orthorhombic CaLiSb [Pnma, No. 62] by Meep, on r2SCAN with the gap of HSE06 → extinction ratio of the wire-grid polariser at a wavelength of 365 nm 47.1 dB, WGP transmittance at 365 nm 61 %
orthorhombic IrSi3Tc [Pna21, No. 33] by r2SCAN meta-GGA → mass density 8.88 g/cm3, formation energy ΔEcp relative to the most competing phases 30 meV atom⁻¹, atomisation energy per atom 6.08 eV per atom
Ba2BiHgO6 [I4/m] by r2SCAN meta-GGA → atomic volume 15.8 Å^3/atom
monoclinic As4PdSe8Tl2 [C2/c, No. 15] by r2SCAN+rVV10 → shear modulus 8 GPa, Young's modulus 22 GPa
cubic AcGaO6SrTi [F-43m, No. 216], gap: own, wavelength: 266, thickness: 500 by r2SCAN meta-GGA → calculated Kane energy parameter of the lowest vertical band-to-band transition 0.00 eV
monoclinic Cd(IO3)2 (cadmium iodate) [P21/c, No. 14] by r2SCAN+rVV10 → shear modulus 25.9 GPa, Young's modulus 63.6 GPa
orthorhombic CsS3ScZn [Pnma, No. 62] by r2SCAN+rVV10 (remark: with a line 92% as strong at 233 cm⁻¹) → position of the strongest IR band 201 1/cm
rhombohedral BiTi3 [R-3c, No. 167] by DFT (PBEsol) → magnetization M 0.00 μ_B/atom
GeWO4 [P213], (201) surface by r2SCAN+U → IP 6.96 eV
monoclinic GeTe3Tl2 [P21/c, No. 14] by r2SCAN+rVV10 → mass density 7.35 g/cm3, formation energy ΔEcp relative to the most competing phases -11 meV atom⁻¹, atomisation energy per atom 2.94 eV per atom; vs lab value: GeTe3Tl2 (orthorhombic): density = 7.61 g/cm³ (single crystal, calculated from lattice parameters, X-ray)
orthorhombic AlCu6Si [Pmm2, No. 25] by r2SCAN meta-GGA → K0 158 GPa
cubic CF8Si [P-43m, No. 215] by BSE on r2SCAN → linear dichroism in C K-edge XAS 0.00 Mb, BSE core-exciton binding energy of the first C K-edge peak 5.1 eV
triclinic (NO)(AsF6) (nitrosonium hexafluoroarsenate) [P1, No. 1] by BSE on r2SCAN → linear dichroism in O K-edge XAS 15.54 Mb, BSE core-exciton binding energy of the first O K-edge peak 8.0 eV
monoclinic SbTe4Y [Pm, No. 6] by optB86b-vdW → mass density 6.33 g/cm3, formation energy ΔEcp relative to the most competing phases 42 meV atom⁻¹, density of states at the Fermi level 0.21 per eV per atom
trigonal Cl4Mg2S2Sn [P-3m1, No. 164] by r2SCAN+rVV10 with independent particles and HSE06's gap, at long wavelengths → independent-particle birefringence Δn in the long-wavelength limit 0.105, zero-frequency IPA refractive index n(0) 2.04
cubic ordered Mg0.25Zn0.75O [P-43m, No. 215] by r2SCAN meta-GGA → formation enthalpy -1.93 eV per atom
cubic Mg2SiO4 (magnesium orthosilicate) [Fd-3m, No. 227] by DD-r2SCANH → calculated band gap 9.19 eV; vs lab value: Mg2SiO4 (Pnma): optical gap = 8.4 eV (optical absorption and reflectivity)
trigonal KPrSe2SnTe (01-12) surface [P3m1, No. 156] by r2SCAN+rVV10 → surface energy 0.43 J/m2
orthorhombic BaBi4O15Sn4 (111) surface [Cmc21, No. 36] by r2SCAN meta-GGA (remark: may be polar) → surface energy 0.96 J/m2
trigonal Ba2NiO6Te (0001) surface [P-3m1, No. 164] by r2SCAN+U → surface energy 0.98 J/m2
orthorhombic Ga2Mg3Sb2Se2Te [Imm2, No. 44], donors: 5, acceptors: 5, bias: 0.3 by HSE06 with spin-orbit coupling → calculated minimum direct gap minus fundamental gap 0.00 eV, n-side electron DOS mass 0.25 mₑ
hexagonal B4HfSc [P6/mmm, No. 191] by r2SCAN meta-GGA → K0 224 GPa
monoclinic ordered Sn0.5Ge0.5Se0.125S0.875 [P21, No. 4] by r2SCAN, over all directions → electron band mass 0.28 mₑ
hexagonal InS2Sc [P63/mmc, No. 194] by a photodiode's simulation (drift-diffusion, with HSE06's gap and carriers and r2SCAN's spectrum) → QE at 850 nm 0.00 %